DFT results

Task: estimate the DFT (PBE) result for Ge$_{2}$Sc$_{2}$Te$_{5}$ (No. 8).
Answer: density 5.460 g/cm³, mean distance to the nearest neighbour 2.845 Å, lattice constant a 13.31 Å, lattice constant b 5.943 Å, lattice constant c 9.422 Å and β of the conventional cell 134.6 °

Task: estimate the DFT (PBEsol) result for InN.
Answer: density 6.946 g/cm³, mean distance to the nearest neighbour 2.153 Å, lattice constant a 3.531 Å, lattice constant c 5.703 Å and mean distance from the In site to its 4 nearest neighbours 2.155 Å
In the lab, InN (P63mc) shows a density of 6.81 g/cm³ (298 K) and a = 3.53, c = 5.7 Å (wurtzite, powder X-ray diffraction).

Q: What does DFT (PBE) give for Cs2ClBr (P4/mmm)?
A: The density is 3.981 g/cm³, the mean distance to the nearest neighbour is 3.704 Å, the lattice constant a is 4.297 Å, the lattice constant c is 8.610 Å and the mean distance from the Cs site to its 14 nearest neighbours is 3.971 Å.

Q: What does DFT (PBEsol) give for Ag (No. 229)?
A: The density is 10.65 g/cm³, the mean distance to the nearest neighbour is 2.796 Å, the lattice constant a is 3.228 Å and the mean distance from the Ag site to its 8 nearest neighbours is 2.796 Å.
In experiments on Ag (Fm-3m), the density is 10.5 g/cm³ (pure).

Task: estimate the DFT (PBEsol) result for BaBSiH (No. 156).
Answer: density 4.716 g/cm³, mean distance to the nearest neighbour 1.792 Å, lattice constant a 3.760 Å, lattice constant c 5.097 Å and mean distance from the B site to its first shell of neighbours 1.273 Å

Task: estimate the DFT (PBE) result for HfSiC2 (P3m1).
Answer: density 7.229 g/cm³, mean distance to the nearest neighbour 1.995 Å, lattice constant a 3.316 Å, lattice constant c 16.68 Å and mean distance from the Hf site to its 4 nearest neighbours 2.128 Å

Task: estimate the DFT (PBEsol) result for TiZrHfN$_{3}$ (No. 164) (P$\bar{3}$m1-type order, 33% pairs of dissimilar atoms).
Answer: density 9.178 g/cm³, mean distance to the nearest neighbour 2.194 Å, lattice constant a 3.137 Å and lattice constant c 15.27 Å

Q: What does DFT (PBE) give for KNaPdF4 (Fmm2)?
A: The density is 3.468 g/cm³, the mean distance to the nearest neighbour is 2.194 Å, the lattice constant a is 6.131 Å, the lattice constant b is 6.147 Å, the lattice constant c is 12.43 Å and the mean distance from the Pd site to its 6 nearest neighbours is 2.148 Å.